Simulation summary

| Crystal | Symmetry | experimental value | Method | Remark | E_f [eV atom⁻¹] |
|---|---|---|---|---|---|
| tetragonal ordered ZnSe0.2Te0.8 | I-4m2 | - | vdW-DF2 | - | -0.53 |
| Sr2ScTaO6 | P4/mmm | - | DFT-r2SCAN | - | -3.46 |
| Pt5Al3 | Pbam | formation enthalpy -0.9121 eV/atom (quoted from the de Boer and Pretorius compilations) | DFT-r2SCAN | - | -0.96 |
| triclinic Ta4Nb7 | P-1 | - | DFT-r2SCAN | - | 0.00 |
| orthorhombic Mg3RuPd2InPb2 | Amm2 | - | DFT-PBEsol | - | -0.26 |
| monoclinic Cr5Te8 | C2/m | - | LAK | doubtful: it includes the strain energy of another functional's geometry | -0.33 |
| tetragonal CuZn2GaTe4 | I-42m | - | DFT-PBEsol | - | -0.32 |
| trigonal ZrSnPt3Se10 | P3m1 | - | rVV10 | - | -0.53 |
| monoclinic ordered AuAlS1.5Te0.5 | C2 | - | DFT-HSE06 | - | -0.62 |
| orthorhombic Nb2WVS8 | Cmmm | - | DFT-r2SCAN | - | -0.92 |
| MoPt2Cd | P4/mmm | - | DFT (LDA) | - | -0.37 |
| Sn2STe3 | P-3m1 | - | rev-vdW-DF2 | - | -0.18 |
| tetragonal Cr4BC | I422 | - | DFT (LDA) | doubtful: it includes the strain energy of another functional's geometry | -0.22 |
| rhombohedral Mn2NiMoO6 | R3 | - | DFT-PBEsol | doubtful | -1.55 |
| tetragonal WPd2Pt | I4/mmm | - | MS-B86bl | doubtful: it includes the strain energy of another functional's geometry | -0.16 |
| cubic Cs2TlBiCl6 | Fm-3m | - | DFT (LDA) | - | -1.58 |